Simulation summary

Crystal; Space group; System; Functional; Remark; Volume [Å³ per atom]; experimental value
CdZnSeTe; Pmm2; +2% biaxial strain in the (001) plane; rev-vdW-DF2; -; 30.0; -
VSi3C4; P3m1, #156; -; PET-OMat-S (machine-learned potential); -; 10.8; -
Pt2NbSc; Amm2, #38; -; MACE-MPA-0 (machine-learned potential); -; 17.6; -
ordered Cs0.5K0.5YCdN2; I-42m, #121; biaxially strained by -0.8% in the (001) plane; DFT (PBEsol); -; 22.8; -
ordered W0.5Mo0.5S1.5Se0.5; Cm, #8; -; GFN1-xTB (tight binding); doubtful: it relaxed to a cell whose proportions differ from the given one's by over 8%; 17.6; -
TiCaN2; P-6m2, #187; -; DFT (r2SCAN); -; 13.7; TiCaN2 (Pmmn): volume 13.41 Å³/atom (293 K, diffraction)
Li4SrN2; I41/amd; -1% biaxial strain in the (001) plane; PET-MAD-S 1.6+D3(BJ) (machine-learned potential); -; 13.3; -
Co8NdAs2; C2/m, #12; -; DFT (PBE); -; 13.4; -
Zr2AuScO6; I-42m, #121; -; SevenNet-l3i5 (machine-learned potential); -; 13.0; -
Co8RuPd; P2/m, #10; -; DFT (PBEsol); -; 11.2; -
SiS2; P42/mnm, #136; -; PBE+D3(BJ); -; 17.0; SiS2 (I-42d): volume 21.34 Å³/atom (diffraction)
Al2LuLaO6; I-42m, #121; +2% [110] uniaxial strain; DFT (PBE); -; 10.8; -
Ga7P6As; Cm, #8; -; DFT (PBEsol); -; 20.4; -
BiAgAu2; P-6m2, #187; -; PBE+D3(BJ); -; 22.8; -
GeSc2Se2Te2; R-3m; -; SevenNet-l3i5 (machine-learned potential); -; 29.8; -
ordered CoGe0.5Si0.5; P21, #4; +0.5% [010] uniaxial strain; DFT (PBE); -; 11.7; -
ZrTi5C2N2; C2; -; DFT (r2SCAN); -; 12.2; -
Ga7P4As2Sb; Cm; -; GFN1-xTB (tight binding); -; 23.7; -
cubic WO3; -; biaxially strained by +0.8% in the (111) plane; DFT (PBE); -; 14.2; unstrained WO3 (P21/c): volume 13.22 Å³/atom (diffraction)
rutile VO2; P42/mnm; spins alternating (101) planes; DFT (PBE); -; 9.9; VO2 (P42/mnm): volume 9.77 Å³/atom (diffraction)
c-BN; -; -; PET-OMAD-S (machine-learned potential); -; 5.9; volume 5.91 Å³/atom (diffraction)
RuAl3Ta4; Im-3m, #229; -; PET-OMat-S (machine-learned potential); -; 16.6; -
BaGe; P63/mmc, #194; atoms initially in the NiAs-type arrangement; PET-OMAD-S (machine-learned potential); -; 34.8; BaGe (Cmcm): volume 32.45 Å³/atom (diffraction)
ScSn2BiO6; Imm2; -; DFT (PBE); -; 15.4; -
GeZrO4; P21/m, #11; +1% [010] uniaxial strain; DFT (PBE); -; 12.1; unstrained GeZrO4 (I41/a): volume 10.41 Å³/atom (diffraction)
ordered LiAlSi0.5Ge1.5O6; P1, #1; -0.8% [100] uniaxial strain; DFT (PBE); -; 10.8; -
V5B2Si; I4/mcm; +2% uniaxial strain along [001]; MACE-MPA-0 (machine-learned potential); -; 11.5; unstrained V5B2Si (I4/mcm): volume 11.38 Å³/atom (diffraction)
face-centered cubic Cd; -; -; DFT (PBEsol); -; 21.0; Cd (P63/mmc): volume 21.59 Å³/atom (diffraction)
cubic MnCsF3; Pm-3m, #221; -; PET-OMat-S (machine-learned potential); -; 17.0; -
SrK2H2Cl2; P4/mmm, #123; 4 GPa; PET-OMAD-S+D3(BJ) (machine-learned potential); -; 22.7; -
Bi2Na2O3Se; Imm2, #44; -; PBE+D3(BJ); -; 20.8; -
ordered W0.8Mo0.2N; Cm, #8; 8 GPa; DFT (r2SCAN); -; 10.0; -